Calculated properties

When TlFeHf2F11 (C2/m) is calculated with PBE+U, the cell volume per atom is 16.4 Å3/atom. When orthorhombic tridymite (SiO2) (C2221) is calculated with Tersoff (force field), the cell volume per atom is 15.7 Å3/atom. In experiments on it, the volume is 15.08 Å³/atom (diffraction). When Ge2ZrSiN4 (I-4) is calculated with PET-OMAD-S (machine-learned potential), the cell volume per atom is 13.9 Å3/atom. When TiNbN2 (P4/mmm) is calculated with PET-MAD-S 1.6 (machine-learned potential), the cell volume per atom is 10.2 Å3/atom.